DFT results

crystal; space group; system; experimental value; theory; remark; volume per atom [Å3/atom]
Sc2CoAg; P4/mmm; -; -; DFT-PBEsol; -; 17.0
barium monoaluminate; C2; -; BaAl2O4 (P6322): volume = 14.88 Å³/atom (diffraction); rigid-ion Morse (force field); doubtful; 14.8
Hf4N; Cmmm; -; -; MS-PBEl; -; 18.3
GaAl3P2Bi2; R3m; -; -; DFT (LDA); -; 25.0
CdIn2SiN4; I-42m; at p = 10 GPa; -; DFT (r2SCAN); -; 12.9
GeSi7; P-4m2; -; -; WC; -; 20.4
S; P3221; -; S (Fddd): volume = 26.15 Å³/atom (293 K, diffraction); rVV10; doubtful: it relaxed to a cell whose proportions differ from the given one's by over 8%; 24.1
Y3BiS4Se2; Pm; -; -; PET-OMAD-S+D3(BJ) (machine-learned potential); -; 24.5
Zr2Sb; P4/nmm; -; -; PET-OMAD-S (machine-learned potential); -; 22.0
lanthanum niobate; I41/a; +1.5% uniaxial deformation along [001]; unstrained LaNbO4 (C2/c): volume = 13.95 Å³/atom (diffraction); PET-OMat-S (machine-learned potential); -; 14.6
Cd2Zn3Se3Te2; R3m; -; -; DFT-PBEsol; -; 26.8
GeSi3; R-3; +0.5% uniaxial strain along [0001]; -; SG4; -; 18.3
SrPt5; P6/mmm; -; volume = 18.35 Å³/atom (diffraction); PET-OMat-S (machine-learned potential); -; 19.1
BaPdSi2; R-3m; -; -; DFT (r2SCAN); -; 22.6
kesterite CZGS; I-4; -; -; r2SCAN+rVV10; -; 18.3
In2AlGa3N6; P1; -; -; DFT (r2SCAN); -; 12.5
CuPt-ordered Ga2PAs; R3m; +1% equibiaxial strain in (0001); -; MS0; -; 21.9
Ga2AlN2P; Imm2; -; -; hybrid DFT (HSE06); -; 13.7
AlInGaBSb3As; Pm; -; -; hybrid DFT (HSE06); -; 25.9
NiCuIn4; P4/mmm; -; -; r2SCAN+rVV10; -; 19.8
AgAlSeTe; I212121; -; -; BEEF-vdW; -; 29.0
MgBiSbF12; P1; -1.5% equibiaxial strain in (001); -; HSE06+D3(BJ); -; 13.5
CsLiPdO2; C2/m; -; -; HISS; -; 18.3
LuSc3C2F4; Cm; -; -; HSE06+D3(BJ); -; 13.2